## orthorhombic NiCoSi (Pnma)
PBEsol results
mass density: 7.735 g/cc
average distance from each atom to its closest neighbor: 2.292 angstrom
lattice constant a: 4.853 angstrom
b: 3.690 angstrom
c-axis length: 6.987 angstrom
mean interatomic distance between nickel and its 16 nearest neighbouring atoms: 2.676 angstrom
lab value: a = 4.964 Å (powder, Guinier X-ray diffraction, on the paper's own axes)

## monoclinic CoNiCu₂ (P2/c), (2+2) SL
PBE results
mass density: 8.888 g/cc
average distance from each atom to its closest neighbor: 2.469 angstrom
lattice constant a: 8.318 angstrom
b: 5.038 angstrom
c-axis length: 4.364 angstrom
angle between the a and c axes of the conventional cell: 90.06 degrees

## hexagonal GeC (P6̄m2)
rev-vdW-DF2 results
mass density: 4.475 g/cc
average distance from each atom to its closest neighbor: 1.866 angstrom
lattice constant a: 3.232 angstrom
c-axis length: 6.943 angstrom
mean interatomic distance between germanium and its 3 nearest neighbouring atoms: 1.866 angstrom

## orthorhombic Sr₂ZrTiO₆ (Pmm2)
r2SCAN results
mass density: 5.133 g/cc
average distance from each atom to its closest neighbor: 2.087 angstrom
lattice constant a: 4.035 angstrom
b: 7.983 angstrom
c-axis length: 4.122 angstrom
mean interatomic distance between strontium and its 12 nearest neighbouring atoms: 2.871 angstrom